Compound & Symmetry & System & Method & Remark & Result & experiment \\
\hline
PdNiGeSi & - & (100)-oriented film, about 8 Å thick (on the ordered crystal's own axes), with Zr for the outermost Ge & PBE & - & work function Φ 3.88 eV & - \\
Ga$_{4}$Te$_{3}$S & P3m1 & - & PBE+D3(BJ) & - & theoretical largest gap near E$_{F}$ 0.493 eV; theoretical energy gap between occupied and unoccupied states 0.493 eV & - \\
rutile GeO2 & P42/mnm & Bi substituting for Ge, 1 in 8 & HSE06 & doubtful & theoretical largest gap near E$_{F}$ 1.349 eV; net magnetic moment of the simulation cell (spin only) 0.000 μ_B; largest local magnetic moment (spin contribution) 0.000 μ_B & undoped GeO2 (rutile, P42/mnm): band gap 4.6 eV (single crystal, spectroscopic ellipsometry) \\
PtAsBr & P3m1 & two-dimensional (2D) nanosheet, 2 layers & PBE+D3(BJ) & - & cleavage energy E$_{cl}$ 0.47 J/m² & - \\